First-principles data

We ran r2SCAN meta-GGA on Zn3Se2Te [Imm2] (+1.5% biaxial strain in the (001) plane) (remark: without LO-TO splitting) and found that its highest zone-center phonon frequency is 211 cm-1.
We ran DFT (PBEsol) on BaYCa2Pt [P4/mmm, no. 123] (remark: without LO-TO splitting) and found that its highest zone-center phonon frequency is 208 cm-1.
When MoCo4Al3 [P4/mmm, no. 123] is calculated with r2SCAN meta-GGA (remark: without LO-TO splitting), the highest zone-center phonon frequency is 389 cm-1.
We ran r2SCAN meta-GGA on CsIrS2 [R3m] (remark: without LO-TO splitting) and found that its highest zone-center phonon frequency is 342 cm-1.
As measured, SiO2 (P42/mnm) at ambient pressure has a highest zone-centre phonon of 966.2 cm⁻¹ (Raman). We ran non-SCC DFTB (tight binding) on pyrite-type SiO2 (at 3 GPa) (remark: without LO-TO splitting) and found that its highest zone-center phonon frequency is 902 cm-1.
When Mg4CdZnO6 [P-3m1] (-2.4% uniaxial strain along [0001]) is calculated with DFT (PBEsol) (remark: without LO-TO splitting), the highest zone-center phonon frequency is 647 cm-1.
We ran vdW-DF2 on Hg2Cd3S4Se [R3m, no. 160] (+3% biaxial strain in the (0001) plane) (remark: without LO-TO splitting) and found that its highest zone-center phonon frequency is 250 cm-1.
When La3AlC [Pm-3m, no. 221] is calculated with MACE-MPA-0 (machine-learned potential) (remark: without LO-TO splitting), the highest zone-center phonon frequency is 135 cm-1.